Calculated properties

formula  symmetry  case  expt.  method  remark  result
MnCoB2  P21/m  -  -  PET-OMat-S (machine-learned potential)  -  shear modulus (Hill average) 150.8 GPa; Young's modulus (Hill average) 378.7 GPa; Poisson's ratio (Hill average) 0.255; longitudinal speed of sound in a polycrystal 8.097 km/s; transverse speed of sound in a polycrystal 4.643 km/s; elastic Debye temperature 766.5 K
Au2In6Bi  P-3m1  -  -  SevenNet-0 (machine-learned potential)  -  shear modulus (Hill average) 6.02 GPa; Young's modulus (Hill average) 17.14 GPa; elastic constant C11 43.77 GPa; elastic constant C12 31.53 GPa; elastic constant C13 35.93 GPa; elastic constant C33 53.82 GPa
InBSb2  P-4m2  -  -  DFT (PBE)  -  shear modulus (Hill average) 25.84 GPa; Young's modulus (Hill average) 67.03 GPa; elastic constant C11 82.51 GPa; elastic constant C12 38.65 GPa; elastic constant C13 39.34 GPa; elastic constant C33 97.56 GPa
Pb2Sn2SeTe3  Pmmm  -  -  MACE-MPA-0 (machine-learned potential)  -  shear modulus (Hill average) 20.50 GPa; Young's modulus (Hill average) 52.30 GPa; Poisson's ratio (Hill average) 0.276; longitudinal speed of sound in a polycrystal 3.068 km/s; transverse speed of sound in a polycrystal 1.707 km/s; elastic Debye temperature 176.7 K
Ta2Mo4Co7  R3m  -  -  MACE-MPA-0 (machine-learned potential)  -  shear modulus (Hill average) 88.86 GPa; Young's modulus (Hill average) 234.9 GPa; elastic constant C11 343.4 GPa; elastic constant C12 159.1 GPa; elastic constant C13 150.2 GPa; elastic constant C33 373.1 GPa
Fe2Pt3Pd3  P4mm  -  -  SevenNet-l3i5 (machine-learned potential)  -  shear modulus (Hill average) 69.27 GPa; Young's modulus (Hill average) 188.1 GPa; elastic constant C11 303.2 GPa; elastic constant C12 182.7 GPa; elastic constant C13 182.6 GPa; elastic constant C33 280.2 GPa
MgCd2ZnS4  P3m1  -  -  SevenNet-l3i5 (machine-learned potential)  -  shear modulus (Hill average) 17.83 GPa; Young's modulus (Hill average) 48.36 GPa; elastic constant C11 78.73 GPa; elastic constant C12 45.27 GPa; elastic constant C13 39.45 GPa; elastic constant C33 98.26 GPa
hexagonal diamond elemental silicon  -  -  Si (Fd-3m): shear modulus = 68.1 GPa (treated as isotropic solid), Young's modulus = 163 GPa (single crystal, listed for {111} crack plane)  r2SCAN meta-GGA  -  shear modulus (Hill average) 67.94 GPa; Young's modulus (Hill average) 165.2 GPa; elastic constant C11 198.9 GPa; elastic constant C12 52.99 GPa; elastic constant C13 35.44 GPa
Sc3AlN  Pm-3m  on the lattice of Sc3InN  unstrained Sc3AlN (cubic, Pm-3m): Young's modulus = 249 GPa  PET-OMat-S (machine-learned potential)  -  shear modulus (Hill average) 79.91 GPa; Young's modulus (Hill average) 186.3 GPa; elastic constant C11 193.5 GPa; elastic constant C12 42.52 GPa; elastic constant C44 83.02 GPa
silver tantalate (AgTaO3)  R-3c  -  -  PET-MAD-S 1.6 (machine-learned potential)  -  shear modulus (Hill average) 80.91 GPa; Young's modulus (Hill average) 213.9 GPa; Poisson's ratio (Hill average) 0.322; longitudinal speed of sound in a polycrystal 5.754 km/s; transverse speed of sound in a polycrystal 2.950 km/s; elastic Debye temperature 429.4 K
scandium(III) nitride (ScN)  P63/mmc  -  -  DFT-LDA  -  shear modulus (Hill average) 73.10 GPa; Young's modulus (Hill average) 193.5 GPa; Poisson's ratio (Hill average) 0.324
In4Al4As3Sb5  Pmm2  -  -  PET-OMat-S (machine-learned potential)  -  shear modulus (Hill average) 25.12 GPa; Young's modulus (Hill average) 63.99 GPa; Poisson's ratio (Hill average) 0.274; Vickers hardness (empirical estimate) 3.793 GPa; longitudinal speed of sound in a polycrystal 4.113 km/s; transverse speed of sound in a polycrystal 2.296 km/s
Pb6SnTe7  R-3  -  -  SevenNet-0 (machine-learned potential)  -  shear modulus (Hill average) 21.49 GPa; Young's modulus (Hill average) 54.35 GPa; elastic constant C11 65.99 GPa; elastic constant C12 19.10 GPa; elastic constant C13 30.22 GPa; elastic constant C33 54.71 GPa
Ru4CSi3  R3  -  -  PET-OMAD-S (machine-learned potential)  -  shear modulus (Hill average) 90.16 GPa; Young's modulus (Hill average) 237.9 GPa; elastic constant C11 355.8 GPa; elastic constant C12 160.6 GPa; elastic constant C13 132.0 GPa; elastic constant C33 411.4 GPa
Ca2AsCl  P3m1  -  -  DFT-LDA  -  shear modulus (Hill average) 10.76 GPa; Young's modulus (Hill average) 29.63 GPa; elastic constant C11 68.33 GPa; elastic constant C12 23.10 GPa; elastic constant C13 26.01 GPa
Ta2Nb2AsP3  C2  -  -  PET-OMAD-S (machine-learned potential)  -  shear modulus (Hill average) 95.88 GPa; Young's modulus (Hill average) 244.9 GPa
lanthanum mononitride (LaN)  P63mc  on the lattice of AcN  -  DFT (PBEsol)  -  shear modulus (Hill average) 24.36 GPa; Young's modulus (Hill average) 63.77 GPa; elastic constant C11 87.78 GPa; elastic constant C12 47.16 GPa; elastic constant C13 43.34 GPa
SnPbSi14  P-42m  -  -  PET-OMat-S (machine-learned potential)  -  shear modulus (Hill average) 47.31 GPa; Young's modulus (Hill average) 117.5 GPa; elastic constant C11 122.3 GPa; elastic constant C12 52.30 GPa; elastic constant C13 52.85 GPa; elastic constant C33 123.0 GPa
BaCdF4  R-3m  -  -  DFT (PBEsol)  -  shear modulus (Hill average) 12.83 GPa; Young's modulus (Hill average) 36.51 GPa; elastic constant C11 86.88 GPa; elastic constant C12 77.40 GPa; elastic constant C13 66.41 GPa
RuIrNiAl3  P4mm  -  -  MACE-MPA-0 (machine-learned potential)  -  shear modulus (Hill average) 107.8 GPa; Young's modulus (Hill average) 273.6 GPa; elastic constant C11 330.3 GPa; elastic constant C12 137.2 GPa; elastic constant C13 127.4 GPa; elastic constant C33 334.2 GPa
wurtzite cadmium(II) telluride  -  -  CdTe (F-43m): shear modulus = 14.2 GPa; CdTe (cubic, F-43m): Young's modulus = 36.52 GPa  Stillinger-Weber (force field)  -  shear modulus (Hill average) 19.94 GPa; Young's modulus (Hill average) 51.76 GPa; elastic constant C11 70.58 GPa; elastic constant C12 30.34 GPa; elastic constant C13 26.96 GPa; elastic constant C33 73.96 GPa
MnCu3  Cmmm  -  -  SevenNet-0 (machine-learned potential)  not the ground state  shear modulus (Hill average) 30.38 GPa; Young's modulus (Hill average) 80.35 GPa; Poisson's ratio (Hill average) 0.322; longitudinal speed of sound in a polycrystal 3.754 km/s; transverse speed of sound in a polycrystal 1.922 km/s; elastic Debye temperature 277.0 K
Li8TiO6  P63cm  -  -  rigid-ion Morse (force field)  -  shear modulus (Hill average) 37.56 GPa; Young's modulus (Hill average) 100.5 GPa; elastic constant C11 144.9 GPa; elastic constant C12 83.06 GPa; elastic constant C13 75.52 GPa; elastic constant C33 173.8 GPa
InN  F-43m  -  InN (P63mc): nanoindentation hardness = 8.8 GPa (295 K, nanoindentation on the basal faces)  GFN1-xTB (tight binding)  -  shear modulus (Hill average) 30.61 GPa; Young's modulus (Hill average) 81.15 GPa; energy relative to the wurtzite structure -9.46 meV/atom; Poisson's ratio (Hill average) 0.326; Vickers hardness (empirical estimate) 4.622 GPa; longitudinal speed of sound in a polycrystal 4.391 km/s